1. Mg₃SeTe₂ [Imm2, no. 44], under biaxial strain of +1.5% in the (010) plane: CHGNet 0.3.0 (machine-learned potential) (remark: without LO-TO splitting) highest optical phonon frequency at Γ 237 1/cm
2. gallium monoarsenide (GaAs): LDA (remark: without LO-TO splitting) highest optical phonon frequency at Γ 272 1/cm [experimental value: highest zone-centre phonon 267.5 cm⁻¹ (zone-centre TO phonon)]
3. LiIn [P4/mmm, no. 123]: PBEsol (remark: without LO-TO splitting) highest optical phonon frequency at Γ 304 1/cm
4. HfCrN₂ [P6̄, no. 174]: PET-OMat-S (machine-learned potential) (remark: not the ground state; without LO-TO splitting) highest optical phonon frequency at Γ 696 1/cm
5. Au₂InSn₂Sb [P4̄m2, no. 115]: MACE-MPA-0 (machine-learned potential) (remark: without LO-TO splitting) highest optical phonon frequency at Γ 128 1/cm
6. Sb₂GaP₃ [P6̄m2, no. 187]: MACE-MPA-0 (machine-learned potential) (remark: without LO-TO splitting) highest optical phonon frequency at Γ 208 1/cm
7. Al₄N₃P [P3m1, no. 156]: PBEsol (remark: without LO-TO splitting) highest optical phonon frequency at Γ 746 1/cm
8. Ge₃Si [P3̄m1, no. 164], under biaxial strain of +1% in the (112̄0) plane: LDA (remark: without LO-TO splitting) highest optical phonon frequency at Γ 394 1/cm
9. CdZnSSe [Pmm2, no. 25], under biaxial strain of +2.25% in the (100) plane: MACE-MPA-0 (machine-learned potential) (remark: without LO-TO splitting) highest optical phonon frequency at Γ 242 1/cm
10. NbP [I41md], at 5 GPa: MACE-MPA-0 (machine-learned potential) (remark: without LO-TO splitting) highest optical phonon frequency at Γ 299 1/cm [experimental value: NbP (non-centrosymmetric body-centred tetragonal (NbAs type), I41md) at ambient pressure: highest zone-centre phonon 389.2 cm⁻¹ (single crystal, 300 K, polarized micro-Raman)]
11. tungsten(VI) sulfide (WS₃) [Pm3̄m, no. 221], under biaxial strain of -2.4% in the (111) plane: optB88-vdW (remark: without LO-TO splitting) highest optical phonon frequency at Γ 396 1/cm
12. gamma-titanium monohydride [P4₂/mmc, no. 131], under biaxial strain of +1.2% in the (001) plane: WC (remark: without LO-TO splitting) highest optical phonon frequency at Γ 1446 1/cm
13. germanium (Ge): r²SCAN (remark: without LO-TO splitting) highest optical phonon frequency at Γ 300 1/cm [experimental value: highest zone-centre phonon 300.7 cm⁻¹ (diamond, single crystal, 298 K, Raman scattering)]
14. fluorite-type cobalt disilicide, under biaxial strain of -1.2% in the (001) plane: GFN1-xTB (tight binding) (remark: without LO-TO splitting) highest optical phonon frequency at Γ 347 1/cm
15. cubic inverse perovskite Ca₃GeO: revPBE+D3(BJ) (remark: without LO-TO splitting) highest optical phonon frequency at Γ 361 1/cm
16. SnWO₅ [Pmc2₁, no. 26], uniaxial [001] strain of +1%: r²SCAN (remark: without LO-TO splitting) highest optical phonon frequency at Γ 1035 1/cm
17. titanium disulphide (TiS₂) [P6₃/mmc, no. 194], uniaxial [0001] strain of -1%: GFN1-xTB (tight binding) (remark: doubtful: it relaxed to a cell whose proportions differ from the given one's by over 8%; without LO-TO splitting) highest optical phonon frequency at Γ 367 1/cm
18. SnZnTe₂ [Cm, no. 8]: PBE (remark: without LO-TO splitting) highest optical phonon frequency at Γ 167 1/cm
19. CuPt-ordered InGaP₂, under biaxial strain of -3.6% in the (101̄0) plane: GFN1-xTB (tight binding) (remark: without LO-TO splitting) highest optical phonon frequency at Γ 379 1/cm [experimental value: unstrained InGaP2 (alloy, F-43m): highest zone-centre phonon 372 cm⁻¹ (infrared transmission)]
20. 2H-SiGe, under biaxial strain of +0.8% in the (101̄0) plane: PBE (remark: without LO-TO splitting) highest optical phonon frequency at Γ 393 1/cm [experimental value: Si0.5Ge0.5 (diamond-type random alloy, Fd-3m): highest zone-centre phonon 490 cm⁻¹ (film, 300 K, Raman scattering)]
21. PbGeSi₄N₈ [Pm, no. 6]: PBE (remark: without LO-TO splitting) highest optical phonon frequency at Γ 971 1/cm
22. GeBi₂Te₄ [I4̄m2, no. 119]: PET-OMAD-S (machine-learned potential) (remark: without LO-TO splitting) highest optical phonon frequency at Γ 110 1/cm [experimental value: GeBi2Te4 (R-3m): highest zone-centre phonon 159.8 cm⁻¹ (single crystal, 4 K, Raman scattering)]
23. MoSi2-type Au₂Al, uniaxial ε_[001] = -3%, ε⊥ = 0: PET-OMat-S (machine-learned potential) (remark: without LO-TO splitting) highest optical phonon frequency at Γ 193 1/cm
24. In₄PAs₃ [R3m, no. 160]: GFN1-xTB (tight binding) (remark: without LO-TO splitting) highest optical phonon frequency at Γ 335 1/cm
25. K4CdP2 [R-3m], +3% uniaxial strain along [0001], other dimensions held: LDA (remark: without LO-TO splitting) highest optical phonon frequency at Γ 339 1/cm [experimental value: unstrained K4CdP2 (R-3m): highest zone-centre phonon 355 cm⁻¹ (powder, far-infrared absorption)]
26. InAlAsSb [Pmm2, no. 25], +1.5% biaxial (100) strain at constant perpendicular cell length: PBE (remark: without LO-TO splitting) highest optical phonon frequency at Γ 306 1/cm
27. Rb2SnPbI6 [P4/mmm]: PBEsol (remark: without LO-TO splitting) highest optical phonon frequency at Γ 122 1/cm
28. mercuric phosphide (Hg₃P₂) [Pn3̄m, no. 224]: PET-MAD-S 1.6 (machine-learned potential) (remark: without LO-TO splitting) highest optical phonon frequency at Γ 189 1/cm
29. V₃Cu₃Sn₂ [P6̄m2, no. 187]: MACE-MPA-0 (machine-learned potential) (remark: without LO-TO splitting) highest optical phonon frequency at Γ 220 1/cm
30. silver monochloride (AgCl) [P6₃mc, no. 186]: PET-OMat-S (machine-learned potential) (remark: without LO-TO splitting) highest optical phonon frequency at Γ 190 1/cm [experimental value: AgCl (Fm-3m): highest zone-centre phonon 119 cm⁻¹ (25 K, far-infrared reflection)]
31. Mo2SSe3, sheet, +4% uniaxial strain along a shortest lattice vector, other dimensions held: GFN1-xTB (tight binding) (remark: without LO-TO splitting) highest optical phonon frequency at Γ 347 1/cm
32. VNbMo₂ [P2/m, no. 10]: PBEsol (remark: without LO-TO splitting) highest optical phonon frequency at Γ 276 1/cm